Calculated properties

Sc2Se3 (scandium sesquiselenide) (P2_1/m), (010)-oriented surface, 13.3 Å thick by DFT-r2SCAN -> surface energy 0.74 J/m2
InPdSr (Pnma) by DFT-PBEsol -> volume 24.1 Å³/atom
BiCa2F (001) surface (P2_1/c), 10.3 Å thick by DFT-HSE06 -> calculated band gap 2.09 eV
Fr2Ag4Cu2TeS3 (Cm) by DFT-HSE06 -> energy of formation -0.54 eV/atom
Ti5Si (R32), (10-10) surface, 4.3 Å film by MACE-MPA-0 (machine-learned potential) -> surface energy 1.71 J/m2
chalcopyrite magnesium germanium diphosphide by DSH -> calculated widest gap near the Fermi level 2.171 eV, calculated gap between filled and empty levels 2.171 eV; vs experiment: MgGeP2 (sphalerite, F-43m): band gap 2.0 eV
CN2Nb6, (10-10)-oriented film, thickness: approx. 9 Å, indexing: ordered cell, substitution: Ta for outermost Nb by DFT-PBEsol -> work function 3.85 eV
Ir8Pd (I4/mmm) by MS1 -> density of states within about 0.2 eV of the Fermi level 1.017 states/eV per atom
Ni2RhSc3 (110) surface (P4/mmm), 4.4 Å thick by r²SCAN+rVV10 -> work function 3.46 eV
C4Nb2Ti3 (C2/m) by DFT-PBEsol -> elastic Debye temperature 721.2 K
BaCuBi (I41md), (110) surface, 8.3 Å film by DFT-PBEsol -> ionization energy 3.55 eV
alpha-cobalt metal (P6_3/mmc) by LDA (VWN) -> net moment 1.53 μB/atom; vs experiment: saturation moment per atom 1.72 μB (extrapolated to 0 K)
6H-ZnS (P63mc), Ni substituting for Zn (site 2 of 3), 1 in 18 by DFT-r2SCAN -> net spin moment of the cell 2 μB, largest spin moment on one atom 1.376 μB
Cd5MgS4Te2 (P3m1), neutral sulfur vacancy (V_S) (site 4 of 4), pure-element reservoirs, 36-atom supercell by PET-OMAD-S (machine-learned potential) -> defect formation energy 2.69 eV
orthorhombic tritantalum pentanitride by MACE-MPA-0 (machine-learned potential) -> energy of formation -1.12 eV/atom; vs experiment: formation enthalpy -849.8 kJ/mol (powder, high-temperature oxide melt drop solution calorimetry)
ScIn2GaN4 (C2/m), (010) surface, 6.4 Å film by DFT-r2SCAN -> electron affinity 4.25 eV